crystal  symmetry  system  theory  remark  cell volume per atom [Å³/atom]  measured
Y2CuAgSn  Amm2  under 4 GPa  r2SCAN meta-GGA  -  21.4  -
BN  P-6m2  -  rVV10  -  9.1  BN (F-43m): volume = 5.91 Å³/atom (diffraction)
BaLa3Pd  Pm-3m  -  r2SCAN meta-GGA  -  41.3  -
RuSn2  I4/mcm  biaxially strained by -0.8% in the (100) plane  HSE06 hybrid DFT  -  19.1  unstrained RuSn2 (I4/mcm): volume = 19.37 Å³/atom (diffraction)
Ga3NP2  I-4m2  -  CHGNet 0.3.0+D3(BJ) (machine-learned potential)  -  16.9  -
Y2Sc2Ge2N  I4/mmm  -  DFT (PBEsol)  -  19.4  -
HfNi4Al3  P4/mmm  -  PET-OMat-S (machine-learned potential)  -  13.1  -
monoclinic In2Ge2O7  -  biaxially strained by +1% in the (001) plane  PET-OMAD-S (machine-learned potential)  -  13.1  unstrained In2Ge2O7 (C2/m): volume = 12.54 Å³/atom (diffraction)
Cu2InGaSe3S  Cm  -  r2SCAN meta-GGA  -  22.3  -
Na4BaP2  R-3m  -  DFT (PBEsol)  -  24.8  -
SnGe5S2Te4  Cm  uniaxial [100] strain of -2%  HSE06 hybrid DFT  doubtful: the cells may differ in a second way, such as a distortion that only some of them made, so their differences needn't come from the stated change  27.2  -
Ti6MoWCo4  I4/mmm  -  r2SCAN meta-GGA  -  13.9  -
CuF3  P6322  biaxially strained by -2% in the (10-10) plane  r2SCAN meta-GGA  -  10.4  -
Ca2Pd2Sn  Immm  -  r2SCAN meta-GGA  -  22.9  -
Sr2Ag2AsPO8  Amm2  uniaxial [010] strain of -2%  PET-MAD-S 1.6 (machine-learned potential)  -  14.5  -
Sc2LaSi6  P6/mmm  -  OFR2  -  18.3  -